Calculated properties

Mg4ZnHgAs4 [P3m1] (-4.5% uniaxial strain along [0001], other dimensions held) was studied in HSE, where its computed smallest valence-to-conduction band gap at the same k-point equals 0.917 eV, its 50th-percentile optical transition energy equals 4.162 eV, its E(ε) − E(0) equals 15.13 meV/atom and its stress along the uniaxial loading direction (positive for tension) equals -5.315 GPa. Within GGA-PBEsol, Sr4As2ClBr [Imma] is found to have a computed E_g of 0.5 eV. Within r²SCAN, orthorhombic IrCuAl₂ [Cmme] is found to have a unit-cell edge length a of 5.072 Å, a lattice parameter b of 8.055 Å, a lattice parameter c of 5.203 Å, a density of 9.677 g/cc, a ⟨d_NN⟩ of 2.543 Å and a minimum first-shell distance around Ir of 2.558 Å. Experiment gives it a = 5.065 Å (X-ray powder diffraction, on the paper's own axes). YSO [Cm] was studied in HSE, where its computed smallest valence-to-conduction band gap at the same k-point equals 3.654 eV. Within r²SCAN, Si5C3 [P-4m2] (at 1.5 GPa) is found to have a volume per atom of 12 Å³ per atom. Within LAK, tetragonal Zr₂WSi₂ [P4/mbm] is found to have a density of states within about 0.2 eV of the Fermi energy of 0.299 states/eV per atom. Within DFT-LDA, NbMo2S4 [C2/m] (remark: doubtful: it includes the strain energy of another functional's geometry) is found to have a heat of formation of -1.0 eV per atom. monoclinic Y₄CoIrPd [P2/m] was studied in GAM, where its density of states within about 0.4 eV of the Fermi energy equals 0.712 states/eV per atom. trigonal Eu₂H₃Cl [P3̄m1] was studied in HSE, where its volume per atom equals 16 Å³ per atom. tetragonal ZrMnRh₂ [P4/mmm] was studied in r²SCAN (remark: doubtful: it includes the strain energy of another functional's geometry), where its heat of formation equals -0.8 eV per atom. Within rSCAN, cubic CoCuAl [F4̄3m] is found to have a density of states within about 0.2 eV of the Fermi energy of 0.841 states/eV per atom and a Fermi velocity averaged over the Fermi surface of 3.051 10⁵ m/s. Within GGA-PBEsol, rhombohedral KGaC₂O₆ [R3̄] is found to have an absorption edge at α = 10 μm⁻¹ of 4.871 eV, a R(589 nm) of 7.686 %, a refractive index at a wavelength of 589 nm of 1.767, an extinction coefficient k at 589 nm of 0.000, a refractive index at a wavelength of 193 nm of 2.156 and an extinction coefficient k at 193 nm of 0.552. Within r²SCAN, tetragonal ordered Ta₀.₁Nb₀.₉ [P4/mmm] (ε_biax = +1% in the (001) plane) is found to have an average in-plane stress (σ_xx + σ_yy)/2 (tensile > 0) of 1.946 GPa. hexagonal CrTi₃C₂N₂ [P6̄m2] was studied in GGA-PBEsol, where its magnetic moment equals 0.1 μB per atom. tetragonal SrAg₆As₂ [P4/mmm] (at p = 12 GPa) was studied in OFR2, where its density of states within about 0.2 eV of the Fermi energy equals 0.333 states/eV per atom. K2NiF4-type Ba₂SnO₄ (at p = 3 GPa) was studied in AM05 (remark: doubtful), where its directional harmonic mean hole mass ⟨1/m_h*⟩⁻¹ equals 1.667 m_0.